Simulation summary

Calculations on Ta2Nb2CN3 (Cm) (-3% strain along [100], no Poisson relaxation) with r²SCAN yield an average DOS within approximately ±0.2 eV of the Fermi level of 0.298 states/eV per atom and a uniaxial stress (tension positive) of -20.91 GPa.
With MS2, we obtain for CsPbI3 (Cmcm) (biaxial ε∥ = +1.6%, (001) plane) a calculated E_gap of 2.5 eV.
With AM05, we obtain for NbRu2Al (P4/mmm) (-1.5% biaxial strain in the (100) plane) an average volume per atom of 14 A^3/atom. Measurements on unstrained NbRu2Al (Fm-3m) find a volume of 14.43 Å³/atom (diffraction).
With SCAN+rVV10, we obtain for Sr2MgSe3 (Immm) an E_form of -2.0 eV atom⁻¹.
Calculations on Ge2H6O2S (Cmcm) (-2.25% strain along [010], no Poisson relaxation) with rVV10 yield a me* of 0.76 m_e.
Calculations on ZrTiMoCo (P4mm) with TASK yield a calculated E_gap of 0.0 eV.
With PET-OMAD-S (machine-learned potential), we obtain for HfZr3Sb2P2 (P3m1) (biaxial ε∥ = -0.5%, (10-10) plane) a total energy per atom referenced to zero strain of 0.664 meV per atom and an average in-plane stress (σxx + σyy)/2 (tensile > 0) of -1.024 GPa.
With rev-vdW-DF2, we obtain for Al2TeS4 (C2/m) a calculated E_gap of 1.5 eV.
With r²SCAN, we obtain for KHf2PbS6 (C2/c) an average DOS within approximately ±0.4 eV of the Fermi level of 0.477 states/eV per atom.
Calculations on W2Fe6SiGe3 (I4mm) with MACE-MPA-0 (machine-learned potential) yield a bulk modulus B of 219 GPa.
With HSE06+D3(BJ), we obtain for AsSe (P2_1/c) (under uniaxial strain of -1% in the [010] direction) a calculated minimum direct band gap of 2.139 eV.
Calculations on InGa7Se5S3 (P3m1) (under an applied pressure of 3 GPa) with rev-vdW-DF2 yield a hole effective mass (harmonic mean over directions) of 0.222 m_e.
With HSE, we obtain for Mg7CuO8 (P4/mmm) an E_form of -2.5 eV atom⁻¹.
With GGA-PBEsol, we obtain for Mn2Ni3 (R-3m) (-3.6% biaxial strain in the (10-10) plane, other dimensions held) a spin polarization near EF of -24.24 % and an average in-plane stress (σxx + σyy)/2 (tensile > 0) of -26.95 GPa.
With rev-vdW-DF2, we obtain for Y6Cu4AgAu (I4/mmm) an average DOS within approximately ±0.4 eV of the Fermi level of 0.726 states/eV per atom.
Calculations on D0a NbNi3 ([010], [100] shear strain component = +0.75%) with HSE yield an average DOS within approximately ±0.2 eV of the Fermi level of 0.400 states/eV per atom, a total energy per atom referenced to zero strain of 0.079 meV per atom and a τ_shear of 0.289 GPa.
Calculations on Sc4TaCd5 (P4/mmm) with optB88-vdW yield a calculated E_gap of 0.0 eV.
With vdW-DF, we obtain for Ni7Al (I4/mmm) (remark: doubtful: it includes the strain energy of another functional's geometry) an E_form of -0.2 eV atom⁻¹.
With GGA-PBE, we obtain for YMoNi11 (Imm2) a maximum site-projected spin moment of 0.000 μB.
Calculations on Ru5Pt4Mn (P4/mmm) with BEEF-vdW (remark: not the ground state; doubtful) yield an average DOS within approximately ±0.2 eV of the Fermi level of 1.341 states/eV per atom.
With GGA-PBEsol, we obtain for Nb5Ir4Pd (P4/mmm) an average volume per atom of 16 A^3/atom.
With r²SCAN, we obtain for Mn3C4 (Immm) (remark: doubtful: it includes the strain energy of another functional's geometry) an E_form of 0.7 eV atom⁻¹.
Calculations on Bi2CN2O2 (P-3m1) with SCAN yield a hole effective mass (harmonic mean over directions) of 0.994 m_e and a median photon energy of the optical transitions of 5.591 eV.
With r2SCAN+D3(BJ), we obtain for Mg2CdSn3O6 (Cm) a calculated minimum direct band gap of 2.073 eV.
With r2SCAN+rVV10, we obtain for CS2 (Pnma) (remark: doubtful) a me* of 1.44 m_e.
With r²SCAN, we obtain for Na2InGaSe4 (I-4) an E_form of -1.0 eV atom⁻¹.
With HSE, we obtain for BeZn6Te7 (R3) a me* of 0.13 m_e.
With HSE06+D3, we obtain for β-acetonitrile (C2H3N) (under an applied pressure of 4 GPa) a longest N–X distance (X = first-shell neighbor) of 1.153 Å and a relative volume variation of -19.34 %.
Calculations on Pb8S5Se3 (C2/m) (C2/m order with 46% unlike pairs) with GGA-PBEsol yield a calculated E_gap of 0.2 eV.
Calculations on ordered Mg0.5Zn0.5In (R-3m) with HSE yield a lowest zone-center optical phonon frequency (negative if imaginary) of 48.61 cm⁻¹.
With PET-OMat-S (machine-learned potential), we obtain for InBP2 (P3m1) (biaxial ε∥ = -1.5%, (0001) plane) an average volume per atom of 18 A^3/atom.
With B3PW91, we obtain for stillwellite-type PbBPO5 (biaxial ε∥ = -1.2%, (10-10) plane) a calculated E_gap of 6.4 eV.